First-principles data

Crystal	Space group	System	Theory	Remark	Result	expt.
LaIrAl6	P4/mmm	-	DFT-LDA	-	density of electronic states g(E) within roughly 0.2 eV on either side of the Fermi level 0.353 states/eV per atom	-
Pt2Co3	R-3m	-	GGA-PBEsol	-	ρ 14.90 g/cm3; average nearest-neighbor distance ⟨d_NN⟩ 2.533 Å; unit-cell edge length a 2.641 Å; unit cell dimension c 31.39 Å; average distance from the Co site to its 12 nearest neighbors 2.600 Å	-
Nb2Rh	I4/mcm	-	r²SCAN	-	E_f -0.29 eV/atom	-
beta-tungsten diphosphide	-	+6.75% shear deformation between [010] and [100]	r²SCAN	-	e-ph coupling constant 0.200; mean free path of electrons at 300 K 15.21 nm	-
Ba2NCl	R-3m	-	PET-OMAD-S (machine-learned potential)	-	elastic stiffness c44 20.11 GPa; VRH Poisson's ratio 0.303; longitudinal sound velocity v_l (polycrystalline) 3.574 km s⁻¹; transverse sound velocity v_t of the polycrystalline aggregate 1.902 km s⁻¹; elastic Debye temperature θ_D 210.8 K	-
Au4Si	I-42m	-4.5% uniaxial strain along [110]	DFT-LDA	doubtful	strain-induced change in total energy 9.018 meV atom⁻¹	-
rock-salt LaP	Fm-3m	-	r²SCAN	-	B_0 76 GPa	bulk modulus = 67 GPa
A15 Ti3Ir	Pm-3n	-	BEEF-vdW	-	E_f -0.55 eV/atom	-
LaYW2N6	Amm2	-	PET-OMAD-S+D3(BJ) (machine-learned potential)	-	G_Hill 57.91 GPa; polycrystalline Young's modulus (Hill) 153.4 GPa; maximum zone-centre phonon frequency ω_max of the modelled cell 942.1 cm^-1; VRH Poisson's ratio 0.324; longitudinal sound velocity v_l (polycrystalline) 5.245 km s⁻¹; transverse sound velocity v_t of the polycrystalline aggregate 2.675 km s⁻¹	-
RbKH2Cl4	I422	-	PBEsol+D3(BJ)	doubtful: it includes the strain energy of another functional's geometry	E_f -1.42 eV/atom	-
Hf5S3Se5Te2	P3m1	+4.5% (0001) biaxial strain, out-of-plane dimension fixed	SOGGA	-	density of electronic states g(E) within roughly 0.4 eV on either side of the Fermi level 0.224 states/eV per atom	-
VSn2S3Se3	R3	+2.4% (0001) biaxial strain, out-of-plane dimension fixed	MS-PBEl	-	density of electronic states g(E) within roughly 0.2 eV on either side of the Fermi level 0.284 states/eV per atom	-
zinc-blende gallium mononitride	-	-	PET-OMat-S (machine-learned potential)	-	average lattice thermal conductivity at 300 K 185.9 W m-1 K-1; direction-averaged lattice contribution to the thermal conductivity at 300 K with every element isotopically pure 265.3 W m-1 K-1	GaN (wurtzite, P63mc): thermal conductivity = 2.3 W/(cm K)
MgIn2SnO6	R3	+1% uniaxial strain along [1-100], other dimensions held	GGA-PBEsol	-	frequency of the lowest Γ-point optical mode (negative values denote imaginary frequencies) 132.0 cm^-1; ⟨ε_∞⟩ 4.551; directionally averaged long-wavelength refractive index 2.133	-
K3H2F	P-3m1	-	GGA-PBEsol	-	B_0 20 GPa	-
VRh3	Pm-3m	-	r²SCAN	-	e-ph coupling constant 0.289; mean free path of electrons at 300 K 10.22 nm	-
Pt4GeSi	P4mm	-	GGA-PBEsol	without LO-TO splitting	highest Γ-point phonon frequency 453 cm^-1	-
ordered Hf0.8Zr0.2	I4/m	-	r²SCAN	-	room-temperature resistivity 47.3 μΩ cm	-
Li3NbO4	I-42m	-	r²SCAN+D3(BJ)	-	hole conductivity effective mass (directional harmonic mean) 2.205 mₑ	-
rock-salt hafnium(III) nitride	-	ε = +1.6% along [111], all other strain components zero	GGA-PBEsol	-	density of electronic states g(E) within roughly 0.2 eV on either side of the Fermi level 0.306 states/eV per atom; average electron speed at the Fermi level 10.77 10⁵ m/s; direction-averaged Drude plasma frequency 9.123 eV; ħω_p,ab 9.104 eV; intraband plasma frequency ω_p (E ∥ c) 9.160 eV; direction-averaged resistivity scaling figure of merit (ρ_0λ) 6.668 10⁻¹⁶ Ω m²	HfN (Fm-3m): plasma energy = 8.01 eV (film, 295 K, Drude-Lorentz fit to published optical spectra)
MgCd5S2Te4	P3m1	pressure: 6 GPa	HISS	without LO-TO splitting	highest Γ-point phonon frequency 418 cm^-1	-
monoclinic copper germanium sulphide	-	-1.5% equibiaxial strain in (001)	GGA-PBEsol	-	frequency of the lowest Γ-point optical mode (negative values denote imaginary frequencies) 66.73 cm^-1	-
BaLaNi2P2	P-3m1	-	SevenNet-l3i5 (machine-learned potential)	-	E_f -1.02 eV/atom	-
zirconium orthogermanate	I4_1/a	+3% equibiaxial strain in (001)	rigid-ion Morse (force field)	-	average volume per atom 11.0 Å³/atom	unstrained ZrGeO4 (I41/a): volume = 10.41 Å³/atom (diffraction)
In2AsSb	C2/m	-	HISS	-	calculated band gap 0.00 eV	InAs0.50Sb0.50 (alloy, zinc blende, F-43m): band gap = 0.11 eV (film, 5 K, magneto-infrared transmission)
In3GaP3As	Pm	-0.75% biaxial strain in the (001) plane	PET-OMAD-S+D3(BJ) (machine-learned potential)	-	average volume per atom 23.7 Å³/atom	-
stannite Cu2HgSnSe4	-	-	PET-MAD-S 1.6+D3(BJ) (machine-learned potential)	-	frequency of the lowest Γ-point optical mode (negative values denote imaginary frequencies) 37.11 cm^-1	-
Mg5Sc3	I4/mmm	-	MS2	-	average volume per atom 22.7 Å³/atom	-
WNbCSi	Pmm2	-	PBEsol+DMFT	-	largest screened d-shell local moment in the paramagnetic phase 0.055 μB; largest instantaneous d-shell magnetic moment 1.683 μB; quasiparticle mass renormalization 1.033	-
Y2ScIn2	Immm	-	GGA-PBEsol	-	longitudinal sound velocity v_l (polycrystalline) 4.299 km s⁻¹; transverse sound velocity v_t of the polycrystalline aggregate 2.368 km s⁻¹; elastic Debye temperature θ_D 263.3 K	-
ringwoodite (dimagnesium silicate)	-	-	PET-MAD-S 1.6 (machine-learned potential)	-	average lattice thermal conductivity at 300 K 29.21 W m-1 K-1; direction-averaged lattice contribution to the thermal conductivity at 300 K with every element isotopically pure 30.08 W m-1 K-1	Mg2SiO4 (forsterite, Pnma): thermal conductivity = 3.3 W/(m K) (ceramic)
HfTiC	Pmn2_1	-	GGA-PBEsol	-	average volume per atom 14.4 Å³/atom	-